[r2SCAN+rVV10] paraelectric antimony sulphoiodide, Sn_Sb, substitution level 1/8: calculated max. energy gap near EF = 1.109 eV, calculated gap between the highest occupied and lowest unoccupied levels = 0.130 eV [experiment: undoped SbSI (paraelectric orthorhombic Pnma): band gap = 1.89 eV (single crystal, 300 K, optical absorption spectroscopy)]
[BLYP] YSc5N6 (yttrium scandium nitride) [P2/m, no. 10], Y_Sc^0 (site 2 of 3), vs. pure elements, 24 atoms/cell (remark: doubtful: it includes the strain energy of another functional's geometry): E_f = 1.2 eV
[PW91] Cd-Pb compound CdPb [P-6m2, no. 187]: near-Fermi-level density of states (DOS, window half-width ≈ 0.2 eV) = 0.464 states/eV per atom
[RPBE] Si2CGe [R3m, no. 160], Vac_Si^0 (4-fold site), supercell of 28 atoms: near-Fermi-level density of states (DOS, window half-width ≈ 0.4 eV) = 0.147 states/eV per atom
[GGA-PBE] HfZr2CN2 [Immm], (010) surface, 4.6 Å film: near-Fermi-level density of states (DOS, window half-width ≈ 0.2 eV) = 0.450 states/eV per atom
[GGA-PBE] Mg3Zn2O5 (magnesium zinc oxide) [C2/m, no. 12], (100)-oriented surface, 8.7-Å-thick slab: surface energy σ = 2.4 J m-2
[GGA-PBEsol] HfMoN2 (hafnium molybdenum nitride) [P-6m2, no. 187]: a = 2.929 angstrom, c lattice constant = 5.778 angstrom, density = 11.70 g cm⁻³, average nearest-neighbor distance = 2.189 angstrom, mean Hf–neighbor distance (6 nearest neighbors) = 2.298 angstrom
[GGA-PBEsol] InGa [Pm-3m], Al substituting for Ga, 1 in 16 (remark: doubtful): near-Fermi-level density of states (DOS, window half-width ≈ 0.4 eV) = 0.481 states/eV per atom